Calculations on CuPt-ordered In0.5Ga0.5Sb (space group R3m) with PBE (remark: doubtful) yield a polycrystalline shear modulus in the Voigt-Reuss-Hill approximation of 22.10 GPa, a Hill-averaged Young's modulus of 55.93 GPa, a ν_VRH of 0.265, a calculated Vickers hardness (empirical relation) of 3.337 GPa, an aggregate compressional wave velocity VP of 3.599 km s⁻¹ and a polycrystalline transverse sound velocity of 2.034 km s⁻¹. With r2SCAN, we obtain for ordered Ga0.25Al0.75N (space group Pm) (applied [100]–[010] shear of +3.6%) a mean nearest-neighbour (NN) spacing of 1.890 Å, a shortest Al–X distance (X in the first shell) of 1.876 Å and a longest Al–X distance (X = first-shell neighbor) of 1.909 Å. With PET-OMat-S (machine-learned potential), we obtain for Cr2WB3 (space group Amm2) (+2% biaxial (001) strain at constant perpendicular cell length) a total energy per atom referenced to zero strain of 14.54 meV/atom and a mean in-plane stress (negative in compression) of 12.18 GPa. With PBEsol, we obtain for NbTaY2O8 (space group P2) (under an applied pressure of 8 GPa) (remark: doubtful: the k-points may have missed a band edge, or a crossing of bands) a me* of 3.04 m_0. With GFN1-xTB (tight binding), we obtain for CuPt-ordered GaAlAs2 (space group R3m) (+1.2% uniaxial strain along [0001]) (remark: without LO-TO splitting) a top zone-centre optical mode of 319 cm⁻¹. With PBE, we obtain for Pb2SnSe3 (space group P-3m1) (remark: doubtful: the gap is so narrow that the bands may be crossed or inverted) a calculated E_gap of 0.11 eV. Experiment gives Pb2SnSe3 (alloy, Fm-3m) a band gap of 0.1 eV (film, doped, 2 K, infrared Landau-level magneto-spectroscopy). Calculations on tetragonal SnO with PBE+D3(BJ) yield a unit cell dimension a of 3.837 Å, a lattice parameter c of 4.758 Å, a density of 6.387 g/cm³, a mean nearest-neighbour (NN) spacing of 2.241 Å, a shortest Sn–X distance (X in the first shell) of 2.241 Å and a longest Sn–X distance (X = first-shell neighbor) of 2.241 Å. In experiments on SnO (P4/nmm), a = 3.796 Å (litharge type (B10)) and the density is 6.45 g/cm³ (given as specific gravity). With PBE, we obtain for Al2InAsSb2 (space group Cm) a me* of 0.04 m_0.